First-principles data

LDA run on orthorhombic YAgSTe in Pmm2, under biaxial strain of -2% in the (001) plane finished: volume = 23.3 Å³/atom
PBE run on orthorhombic Nb₂CN in Imm2 finished: density of states within about 0.2 eV of the Fermi level = 0.522 states/eV per atom, mean Fermi velocity = 3.344 10⁵ m/s
LDA run on WSeTe, 2D sheet finished: lowest optical phonon at the zone centre (negative if imaginary) = 142.1 cm⁻¹
PBEsol run on tetragonal InMn₂AlSn₂ in P4mm, ferromagnetic (remark: doubtful: it includes the strain energy of another functional's geometry) finished: formation energy = 0.04 eV/atom
r²SCAN+D3(BJ)-ATM run on trigonal InAl₂P₂N in P3m1 finished: formation energy = -0.38 eV/atom
PBE run on trigonal GaB₂AsSb₂ in P3m1 finished: density = 5.601 g/cm³, mean distance to the nearest neighbour = 2.269 Å, lattice constant a = 3.810 Å, lattice constant c = 9.667 Å, mean distance from the B site to its 4 nearest neighbours = 2.275 Å
PBE+D3(BJ) run on B2NP in Cmm2, at 4.5 GPa finished: longest distance from P to its first shell of neighbours = 1.843 Å, change in volume = -10.94 %
r²SCAN run on rhombohedral NaNbN₂ in R3̄m, +2% [11̄00] uniaxial strain finished: theoretical band gap = 1.26 eV
PBE run on tetragonal HfZrGe₂O₈ in I4̄, under biaxial strain of -1.5% in the (001) plane (remark: doubtful) finished: hole mass (harmonic mean over directions) = 1.484 m_e, energy relative to the unstrained cell = 7.415 meV/atom
HSE06 run on CdSiN2 in P-6m2, on the lattice of ZnSiN2 finished: theoretical band gap = 0.00 eV
PBEsol run on orthorhombic GePbCSn in Pmm2 (remark: doubtful: it relaxed to a cell whose proportions differ from the given one's by over 8%) finished: volume = 23.2 Å³/atom
GFN1-xTB (tight binding) run on titanium dioxide-II in Pbcn, +2.4% equibiaxial strain in (010), other strain components zero finished: energy relative to the unstrained cell = 11.15 meV/atom, mean in-plane stress, positive in tension = 7.650 GPa
MACE-MPA-0 (machine-learned potential) run on tetragonal Lu₄Sb₂O in I4/mmm (remark: doubtful: it relaxed to a cell whose proportions differ from the given one's by over 8%; without LO-TO splitting) finished: highest zone-center phonon = 329 cm-1
PBE run on orthorhombic WCrO₆ in Cmm2 finished: formation energy = -1.80 eV/atom
WC run on NiCd2Al in Pm finished: density of states within about 0.2 eV of the Fermi level = 0.418 states/eV per atom
PBEsol run on trigonal HfZr₂Se₆ in P3̄m1 (remark: doubtful) finished: density of states within about 0.2 eV of the Fermi level = 0.284 states/eV per atom
rigid-ion Morse (force field) run on Zn2SiO4 in I-42d, +2.4% uniaxial strain along [001] finished: volume = 11.3 Å³/atom [measured: unstrained Zn2SiO4 (R-3): volume 12.42 Å³/atom (diffraction)]
r²SCAN+rVV10 run on trigonal selenium in P3₂21, -2.25% strain along the [112̄0] axis, no transverse cell relaxation finished: lowest optical phonon at the zone centre (negative if imaginary) = 113.5 cm⁻¹
LDA run on wurtzite ZnSe in P63mc, -0.8% uniaxial strain along [0001] finished: energy relative to the unstrained cell = 0.464 meV/atom, uniaxial stress, positive in tension = -0.851 GPa
MACE-MPA-0 (machine-learned potential) run on hexagonal B₃N₂As in P6₃/mmc (remark: doubtful: it includes the strain energy of another functional's geometry) finished: formation energy = 0.41 eV/atom
PBEsol run on rhombohedral AgBiSe2 in R-3m, +3.6% uniaxial strain along [11-20], other dimensions held finished: theoretical band gap = 0.00 eV [measured: unstrained AgBiSe2 (P-3m1): band gap 0.6 eV (at an unstated temperature)]
PBE run on Pd2NiBi in Pmma finished: magnetic moment = 0.00 μB/atom
rigid-ion Morse (force field) run on tetragonal MgZnO₂ in P4̄m2, shear strain of +1.8% between the [110] and [001] directions (remark: without LO-TO splitting) finished: highest zone-center phonon = 667 cm-1
PBEsol run on Al6O in R-3m finished: volume = 21.5 Å³/atom